First-principles data

r2SCAN meta-GGA predicts that marcasite FeS2 (remark: without LO-TO splitting) has a highest zone-center phonon of 457 cm-1. When it is measured, the highest zone-centre phonon is 455 cm⁻¹ (Raman scattering).

DFT (PBEsol) predicts that orthorhombic ordered Ga0.5Al0.5P [Pmc2_1, no. 26] (remark: without LO-TO splitting) has a highest zone-center phonon of 434 cm-1.

DFT (PBEsol) gives akimotoite (MgSiO3) (+1% axial strain in the [0001] direction) (remark: without LO-TO splitting) a highest zone-center phonon of 766 cm-1. When unstrained MgSiO3 (R-3) is measured, the highest zone-centre phonon is 802 cm⁻¹ (powder, 293 K, Raman spectroscopy).

r2SCAN meta-GGA gives a 2D sheet of S2 W1 (remark: without LO-TO splitting) a highest zone-center phonon of 436 cm-1.

DFT (PBEsol) predicts that cubic F1 Rb1 [F-43m, no. 216] (remark: without LO-TO splitting) has a highest zone-center phonon of 180 cm-1. Experimentally, F1 Rb1 (Fm-3m) has a highest zone-centre phonon of 156 cm⁻¹ (far-infrared reflection).

SevenNet-l3i5 (machine-learned potential) gives 2H-GaSb (+2.4% axial strain in the [11-20] direction) (remark: without LO-TO splitting) a highest zone-center phonon of 175 cm-1. In experiments on GaSb (F-43m), the highest zone-centre phonon is 226 cm⁻¹ (by Raman scattering, on a bulk sample).

PET-OMat-S (machine-learned potential) gives NiCu7 [Fm-3m] (remark: without LO-TO splitting) a highest zone-center phonon of 260 cm-1.

PET-OMAD-S (machine-learned potential) predicts that rhombohedral ordered Sn0.5Ge0.25Si0.25 [R3m, no. 160] (remark: without LO-TO splitting) has a highest zone-center phonon of 322 cm-1.

PET-OMat-S (machine-learned potential) gives trigonal Hg1 Mn1 Te2 [P-3m1, no. 164] (remark: without LO-TO splitting) a highest zone-center phonon of 246 cm-1.

MACE-MPA-0 (machine-learned potential) gives cubic Hf1 K1 La1 O6 Sc1 [F-43m, no. 216] (remark: without LO-TO splitting) a highest zone-center phonon of 780 cm-1.

DFT (PBE) predicts that NaCl [P63mc] (on the lattice of AgCl) (remark: without LO-TO splitting) has a highest zone-center phonon of 228 cm-1. In the lab, NaCl (Fm-3m) shows a highest zone-centre phonon of 164 cm⁻¹ (film, far-infrared transmission).

PET-OMAD-S (machine-learned potential) gives trigonal Al1 Ga1 N1 P1 [P3m1, no. 156] (remark: without LO-TO splitting) a highest zone-center phonon of 656 cm-1.

DFT (PBE) gives tetragonal N2 Nb1 Zr1 [P4/mmm, no. 123] (biaxial ε∥ = -2.4%, (110) plane) (remark: without LO-TO splitting) a highest zone-center phonon of 587 cm-1.

Tersoff (force field) predicts that B4 ZnO (-1% axial strain in the [1-100] direction) (remark: without LO-TO splitting) has a highest zone-center phonon of 681 cm-1. Experimentally, unstrained ZnO (P63mc) has a highest zone-centre phonon of 551.7 cm⁻¹ (single crystal, 10 K, inelastic neutron scattering).

PET-OMat-S (machine-learned potential) predicts that cubic ordered BaZr0.5Ti0.5O3 [Fm-3m, no. 225] (biaxial ε∥ = -2%, (001) plane) (remark: without LO-TO splitting) has a highest zone-center phonon of 784 cm-1.

DFT (PBE) gives tetragonal Ca1 Cr1 O4 [I4_1/amd, no. 141] (remark: without LO-TO splitting) a highest zone-center phonon of 913 cm-1.